First-principles data

With r2SCAN+U, we obtain for LiNiP3O9 in R3 (remark: the magnetic order is undecided) a net moment of 0.14 μB per atom. Calculations on barium hexafluoroplatinate in R3̄, rhombohedral with an optimally tuned hybrid (PBE-based) yield a tuned share of exact exchange at short range of 40.4 % and a spread of the Wannier function that it's tuned on of 2.52 Å². With r2SCAN meta-GGA, we obtain for La₂Cu₆P₅ in I4/mmm, tetragonal a bulk modulus of 106 GPa. Calculations on SrLa2Te4 in I-42d with HSE06 hybrid DFT yield an energy of formation of -1.89 eV per atom. Calculations on Rb₂KSbF₆ in Fm3̄m, cubic with r2SCAN meta-GGA yield an energy of formation of -2.74 eV per atom. Calculations on the (101̄1) surface of sodium bismuth titanate in R3, rhombohedral with r2SCAN meta-GGA yield a surface energy of 1.06 J/m². Calculations on NaGaP in P-3m1 with r2SCAN meta-GGA yield a shear modulus of 16 GPa and a Young's modulus of 40 GPa. With HSE06 with spin-orbit coupling, we obtain for Ca3(BO3)As in P63/mmc an excess of the least direct gap over the band gap by HSE06 with spin-orbit coupling of 0.00 eV and a narrowing of HSE06's band gap by spin-orbit coupling of 0.07 eV. Calculations on manganese(II) arsenate in P2₁/c, monoclinic with r2SCAN+U (remark: the magnetic order is undecided) yield a largest atomic moment of 4.21 μB, a magnetisation of 0.00 T and a lead of parallel spins over the best other order of -9 meV per magnetic atom. Calculations on NaPd₃H₂ in Cmmm, orthorhombic with DFT-LDA yield a density of 8.83 g/cm³, an energy above competing phases of -18 meV/atom and a states at Fermi level of 0.27 per eV per atom. Calculations on AlSiCN in Pmc21 with derived from r2SCAN and from AFQMC on cohesion (with the RPA's size correction) yield a cohesive energy by AFQMC per volume of 0.5808 eV/Å³. Calculations on the (0001) surface of CaZn₂N₂ in P3̄m1, trigonal with r2SCAN meta-GGA yield a surface energy of 0.93 J/m². With the relaxation of a second structure type (r2SCAN), we obtain for chalcopyrite magnesium silicon arsenide in I4̄2d, tetragonal a calculated change of the functional's gap to the α-NaFeO2-type form of -1.53 eV and a change of volume to the α-NaFeO2-type form of -19.7 %. Calculations on V₂RuB₂ in P4/mbm, tetragonal with r2SCAN meta-GGA (remark: the magnetic order is undecided) yield a net moment of 0.14 μB per atom. Calculations on CaCoGe2O6 in C2/c with r2SCAN+U yield a calculated band gap of 2.62 eV. As measured, C6H7O2N3 (P212121) has a volume of 8.92 Å³/atom (100 K, diffraction). Calculations on C6H7O2N3 in P212121 with r2SCAN+D4 yield a volume of 8.7 Å³ per atom. With r2SCAN meta-GGA, we obtain for Th₃Si₄ in Immm, orthorhombic a net moment of 0.00 μB per atom. With r2SCAN+rVV10, we obtain for Ag3Hg2In3Te8 in P-4 a volume of 33.8 Å³ per atom. With the RPA on formation and cohesion (on r2SCAN's orbitals), we obtain for Ta₄AlC₃ MAX phase a cohesive energy by the RPA of 7.79 eV per atom and a formation energy by the RPA of -0.69 eV per atom. With r2SCAN meta-GGA, we obtain for KCo2Se3 in Cmcm a bulk modulus of 21 GPa. Calculations on Ti₄VN₄ in I4/m, tetragonal (double counting: fixed, bands: pbesol, kelvin: 600) with PBEsol+DMFT at 600 K with a fixed double counting yield a magnetic ions' share of the states at the poorer edge of the gap by DMFT, taken as 0 if there is no gap or a wide band sets it of 0.00 %. With r2SCAN meta-GGA, we obtain for TlLa3O6 in Ia-3 a calculated band gap of 1.41 eV. Calculations on RbNa2YI6 in R3 with HSE06 hybrid DFT yield a calculated band gap of 4.50 eV. With r2SCAN+rVV10, we obtain for ZnGaPS in R3m, rhombohedral a density of 4.16 g/cm³ and a cohesive energy of 3.56 eV/atom.